Computed values

| crystal | symmetry | case | functional | result | observed |
|---|---|---|---|---|---|
| Ti2ZrNi4Sb4 | I-42m | +4.5% shear strain between [100] and [001] | HSE | calculated Eg^dir 1.337 eV; energy difference ΔE with respect to the unstrained lattice 7.845 meV atom⁻¹; τ_shear 2.986 GPa | - |
| Sr2AuO2Br | No. 166 | - | HSE | calculated Eg^dir 3.850 eV | - |
| CsNaH2 | No. 160 | - | optB88-vdW | calculated Eg^dir 2.622 eV | - |
| InGa2Al2N5 | No. 119 | - | HSE | calculated Eg^dir 2.666 eV | - |
| BaC2 | C2/c | - | r²SCAN | calculated Eg^dir 2.459 eV | - |
| Lu2Si2O7 | No. 12 | - | HSE | calculated Eg^dir 6.536 eV | optical gap 7.15 eV (10 K, exciton peak in synchrotron VUV luminescence excitation) |
| Ge4S7O | No. 1 | - | MS1 | calculated Eg^dir 2.623 eV | - |
| NaHS | I4/m | -1.2% biaxial strain in the (001) plane | evGW0@r2SCAN | calculated Eg^dir 5.350 eV | - |
| HfSnS2Se2 | Pm | - | HSE | calculated Eg^dir 1.191 eV | - |
| KLi2SbS4 | I-42m | - | r²SCAN | calculated Eg^dir 2.572 eV | - |
| LaIBr2 | No. 36 | - | HISS | calculated Eg^dir 4.071 eV | - |
| ScNiAs | No. 216 | - | r2SCAN0 | calculated Eg^dir 2.223 eV | - |